Simulation summary

Formula	Space group	System	Functional	Remark	Highest phonon wavenumber at q = 0 (without LO–TO splitting) [cm-1]	observed
trigonal YGaN₂	P3m1, trigonal	-	PBE	without LO-TO splitting	606	-
TaSbO5	Pm	-	MACE-MPA-0 (machine-learned potential)	doubtful; without LO-TO splitting	854	-
monoclinic AlCl₃ (aluminum chloride)	C2/m, monoclinic	(001) biaxial strain, ε = +2.4%	r²SCAN+D3(BJ)-ATM	without LO-TO splitting	432	-
monoclinic Al₅Ag	P2/m, monoclinic	-	MACE-MPA-0 (machine-learned potential)	without LO-TO splitting	257	-
Hf2NSe	Pmm2	-	MACE-MPA-0 (machine-learned potential)	without LO-TO splitting	355	-
monoclinic In₂Cu₂S₃Se	C2, monoclinic	-	PET-OMat-S (machine-learned potential)	without LO-TO splitting	292	-
tetragonal TiCdO₂S	P4/mmm, tetragonal	-	SevenNet-0 (machine-learned potential)	without LO-TO splitting	428	-
Li4NBr	P-43m	-	revPBE	without LO-TO splitting	697	-
delafossite copper indium oxide	R3̄m, rhombohedral	(112̄0) biaxial strain, ε = +1.6%	PBEsol	without LO-TO splitting	628	unstrained CuInO2 (3-layer polytype, R-3m): highest zone-centre phonon = 678 cm⁻¹ (powder, Raman)
rhombohedral Al₂PAs	R3m, rhombohedral	-	r²SCAN+D4	without LO-TO splitting	427	-
trigonal MoTaN	P3m1, trigonal	-	SevenNet-l3i5 (machine-learned potential)	without LO-TO splitting	506	-
Sr2PbSnO6	P4/mmm	-	SevenNet-0 (machine-learned potential)	without LO-TO splitting	684	-